DFT results

We ran r2SCAN on MgZn4S3Te2 in #44 and found that its computed minimum direct band gap is 1.632 eV.

When Ge2C3 in #119 is calculated with TM, the average volume per atom is 10.5 Å³ per atom.

We ran r2SCAN on HfTiPdCu in #99 and found that its ΔHf is -0.39 eV/atom.

When ZrNiSn in #186 is calculated with HSE06, the ΔHf is -0.70 eV/atom.

When ordered In0.25Al0.75As in #38 is calculated with PBEsol (remark: doubtful), the relative permittivity εr (electronic contribution, averaged over directions) is 10.55 and the long-wavelength refractive index n∞ averaged over polarisation directions is 3.248.

We ran r2SCAN on Ag2CdSiSSe3 in Cm (+1% biaxial strain in the (001) plane) and found that its average volume per atom is 24.9 Å³ per atom.

When VMoGe4 in #12 is calculated with HSE06 (remark: without LO-TO splitting), the highest optical phonon frequency at Γ is 293 cm^-1.

We ran PET-MAD-S 1.6 (machine-learned potential) on Y6Mg2AlIn3 in #107 (remark: without LO-TO splitting) and found that its highest optical phonon frequency at Γ is 226 cm^-1.

We ran r2SCAN on ordered Be2Si0.5Ge0.5 in #166 and found that its calculated density is 3.011 g/cm³, its ⟨dNN⟩ is 2.295 Å, its a is 3.765 Å, its lattice constant c is 18.43 Å and its Be-site bond length averaged over the 4 nearest neighbours is 2.305 Å.

We ran PBEsol on Mg6LaZr in #123 and found that its lowest q = 0 optical phonon frequency ν_opt (minus sign if imaginary) is 49.37 cm^-1, its phonon-limited basal-plane resistivity at 300 K is 37.07 uOhm cm, its phonon-induced electrical resistivity in the c direction at 300 K is 33.78 uOhm cm, its e-ph coupling constant is 0.390 and its mean free path of electrons at 300 K is 5.386 nm.

We ran r2SCAN-L on ZrAgZn in #187 and found that its average volume per atom is 17.9 Å³ per atom.

When Be3HgTe4 in #215 is calculated with LDA, the average volume per atom is 24.2 Å³ per atom.

When Hf6N2O in #162 (on the lattice of Ti6N2O) is calculated with LDA, the DOS near EF (about ±0.2 eV) is 0.649 states/eV per atom.

When AlB2-type VB2 in P6/mmm is calculated with PBEsol, the ρ(300 K) is 7.4 uOhm cm. Measurements on VB2 (P6/mmm) find a resistivity of 13 μΩ cm (295 K, handbook value).

When Ba5PbSr2Ta4O18 in P-6 is calculated with r2SCAN, the ΔHf is -3.12 eV/atom.

We ran MS-PBEl on ordered GaSb0.2As0.8 in #119 and found that its ΔHf is -0.29 eV/atom.